Q: What does GGA-PBE give for Si3GeSn2 in Cm?
A: The density of states within about 0.2 eV of the Fermi level is 0.102 states/eV per atom.

Task: estimate the GGA-PBEsol result for LiOsO3 (lithium osmate) in R-3c (+3% biaxial strain in the (10-10) plane).
Answer: density of states within about 0.2 eV of the Fermi level 0.594 states/eV per atom, energy relative to the unstrained cell 15.28 meV/atom and mean in-plane stress, positive in tension 8.324 GPa

Q: What does vdW-DF-C09 give for PdGe in P63/mmc (remark: doubtful: it relaxed to a cell whose proportions differ from the given one's by over 8%)?
A: The density of states within about 0.2 eV of the Fermi level is 0.377 states/eV per atom and the mean Fermi velocity is 9.137 10⁵ m/s.

Q: What does SevenNet-0 (machine-learned potential) give for a 2D form of TiVO4 (+0.8% biaxial strain in its plane)?
A: The energy relative to the unstrained cell is 1.504 meV/atom and the mean in-plane stress, positive in tension is 1.149 N/m.

Q: What does GGA-PBEsol give for GaAlN2 in P3m1 (P3m1 order with 17% unlike pairs)?
A: The formation energy is -1.1 eV per atom.

Task: estimate the Stillinger-Weber (force field) result for Zn5S4Se in R3m (-1.5% uniaxial strain along [11-20]).
Answer: energy relative to the unstrained cell 1.076 meV/atom and uniaxial stress, positive in tension -1.139 GPa

Q: What does GGA-PBEsol give for V2FeSi in Fm-3m (remark: not the ground state)?
A: The calculated band gap is 0.0 eV.

Q: What does GGA-PBEsol give for BeMg3O4 in P3m1?
A: The hole mass (harmonic mean over directions) is 3.231 m_e.

Task: estimate the GGA-PBEsol result for TiReS2Se2 in P-6m2 (on the lattice of WReS2Se2).
Answer: density of states within about 0.2 eV of the Fermi level 0.637 states/eV per atom and largest spin moment on one atom 0.000 μB

Task: estimate the SevenNet-l3i5 (machine-learned potential) result for NaGaOS in P3m1.
Answer: lowest optical phonon at the zone centre (negative if imaginary) -37.63 cm⁻¹

Q: What does vdW-DF-C09 give for β-trisilicon tetranitride (started as P63/m)?
A: The formation energy is -1.4 eV per atom.
Experimentally, it has a formation enthalpy of -828 kJ/mol (powder, 298.15 K, fluorine combustion calorimetry).

Q: What does GGA-PBE give for Sc3TiN4 in Pm-3m?
A: The lowest optical phonon at the zone centre (negative if imaginary) is 228.7 cm⁻¹.

Q: What does GGA-PBEsol give for osbornite (titanium(III) nitride) (+3% biaxial strain in the (110) plane, other dimensions held)?
A: The density of states within about 0.2 eV of the Fermi level is 0.424 states/eV per atom and the mean Fermi velocity is 6.977 10⁵ m/s.

Q: What does PET-MAD-S 1.6 (machine-learned potential) give for Ba2PtAuAs2 in P-6m2 (+1.5% biaxial strain in the (11-20) plane)?
A: The volume is 27 Å³ per atom.

Q: What does r2SCAN meta-GGA give for cubic trilithium antimonide?
A: The lowest optical phonon at the zone centre (negative if imaginary) is 167.0 cm⁻¹.

Task: estimate the PET-OMAD-S+D3(BJ) (machine-learned potential) result for SnPtS2Se2 in Pm (+4.5% biaxial strain in the (001) plane, other dimensions held) (remark: doubtful: it relaxed to a cell whose proportions differ from the given one's by over 8%).
Answer: energy relative to the unstrained cell 48.97 meV/atom and mean in-plane stress, positive in tension 8.092 GPa

Task: estimate the GGA-PBEsol result for NbMo in Cmmm (at 16 GPa).
Answer: volume 15 Å³ per atom

Q: What does GW (G₀W₀@PBE) give for MgZnO2 in P4/mmm (-1.5% biaxial strain in the (100) plane)?
A: The calculated smallest direct gap is 4.305 eV.
Experiment gives MgZnO2 (alloy, P63mc) a band gap of 4.5 eV (film).

Q: What does optB88-vdW give for InAlPSb in Pmm2 (+2.25% uniaxial strain along [100])?
A: The calculated smallest direct gap is 0.297 eV.

Q: What does SevenNet-l3i5 (machine-learned potential) give for Li2NF in P-6m2?
A: The formation energy is -1.6 eV per atom.

Q: What does r2SCAN meta-GGA give for clinoenstatite (magnesium metasilicate) (-0.8% biaxial strain in the (010) plane)?
A: The electron effective mass is 0.44 electron masses.

Q: What does GGA-PBEsol give for HfSnSi2O8 in I-4m2 (-1.5% biaxial strain in the (001) plane)?
A: The volume is 11 Å³ per atom.

Q: What does DFT-LDA give for Ge8Si7C in Cm?
A: The density of states within about 0.4 eV of the Fermi level is 0.080 states/eV per atom.

Q: What does optB88-vdW give for Sn2CGe in P-4m2?
A: The density of states within about 0.2 eV of the Fermi level is 0.084 states/eV per atom, the shear modulus (Hill average) is 37.98 GPa, the Young's modulus (Hill average) is 94.73 GPa, the elastic constant C11 is 115.6 GPa, the elastic constant C12 is 34.40 GPa and the elastic constant C13 is 42.24 GPa.

Q: What does DFT-LDA give for GeTe (germanium(II) telluride) in P6_3mc (remark: doubtful: the gap is so narrow that the bands may be crossed or inverted)?
A: The calculated band gap is 0.0 eV.
Experiment gives GeTe (R3m) an optical gap of 0.8 eV (crystalline, approximate absorption edge, probably Burstein-shifted above the true gap).

Task: estimate the GGA-PBEsol result for Fe3Si (triiron silicide) in Pm-3n.
Answer: spin polarisation near the Fermi level -6.28 % and largest spin moment on one atom 2.145 μB
In experiments on Fe3Si (Fm-3m), the ordered moment is 2.4 μB (for Fe).

Q: What does rev-vdW-DF2 give for Mn5FeSn2 in Amm2 (+2.4% biaxial strain in the (010) plane)?
A: The magnetic moment is 1.3 μB per atom.

Task: estimate the r2SCAN meta-GGA result for LaPtGe in I4_1md.
Answer: density of states within about 0.2 eV of the Fermi level 0.564 states/eV per atom

Q: What does GGA-PBE give for wurtzite aluminium antimonide in P6_3mc (remark: doubtful)?
A: The static dielectric constant is 13.
Experiment gives AlSb (F-43m) a static permittivity of 11 (300 K).

Q: What does GGA-PBEsol give for Sr2HfTiO6 in Amm2 (-1.6% biaxial strain in the (010) plane)?
A: The volume is 13 Å³ per atom.

Task: estimate the GFN1-xTB (tight binding) result for 6H-GeC in P63mc (started as P63mc (form 2)).
Answer: energy relative to the R-3m structure 77.44 meV/atom

Q: What does DFT-LDA give for rocksalt lanthanum monophosphide (remark: doubtful)?
A: The density of states within about 0.2 eV of the Fermi level is 0.100 states/eV per atom.